{"compound": "anatase-type SnO₂", "space_group": "I4₁/amd, #141", "system": "(0 0 1) surface plane, 20.8 Å film", "method": "rigid-ion Morse (force field)", "surface energy per unit area [J m-2]": 1.45}
{"compound": "SiGe₂N₄", "space_group": "P2₁/m, #11", "system": "(0 1 0) surface plane, 6.0 Å film", "method": "LDA", "conduction band minimum below the vacuum level [eV]": 5.04}
{"compound": "Fe₃Pt₄Ni₅", "space_group": "Pmmm, #47", "method": "r2SCAN", "E_form [eV/atom]": -0.26}
{"compound": "ZnAg₃", "space_group": "P6₃/mmc, #194", "method": "r2SCAN", "a-axis length [Å]": 5.723, "lattice constant c [Å]": 4.649}
{"compound": "YSc₂InN₄", "space_group": "I4/mmm, #139", "method": "PBE0", "theoretical max. energy gap near E_F [eV]": 2.342, "theoretical HOMO-LUMO gap [eV]": 2.342}
{"compound": "ordered ZnS₀.₆Se₀.₄", "space_group": "R3m, #160", "method": "PET-OMat-S (machine-learned potential)", "mean atomic volume [Å³ per atom]": 21.5}
{"compound": "FeS", "space_group": "Pnma", "method": "PBE", "mean atomic volume [Å³ per atom]": 12.1, "expt.": "FeS (P-62c): volume = 15.11 Å³/atom (diffraction)"}
{"compound": "β-TaNO", "space_group": "P2₁/c, #14", "system": "(0 0 1) surface plane, 10.1 Å film", "method": "HSE06@PBE", "conduction band minimum below the vacuum level [eV]": 4.53}
{"compound": "Ga₂NP", "space_group": "R3m, #160", "system": "Ge on the P site (Ge_P), 1 in 7", "method": "PBEsol", "substitution energy [eV]": 1.65}
{"compound": "Ga₂O₃", "system": "(100) slab, about 12 Å thick", "method": "HSE06@PBE", "ionisation energy [eV]": 8.32}
{"compound": "wurtzite ZnTe", "space_group": "P63mc", "system": "(10-10) surface, 11.3 Å film", "method": "PBE0@PBE", "conduction band minimum below the vacuum level [eV]": 3.03, "expt.": "ZnTe (cubic, F-43m): electron affinity = 3.5 eV"}
{"compound": "rock salt YSb", "system": "(0 0 1) surface plane, 6.1 Å film", "method": "PBE", "remark": "doubtful: it includes the strain energy of another functional's geometry", "surface energy per unit area [J m-2]": 0.53}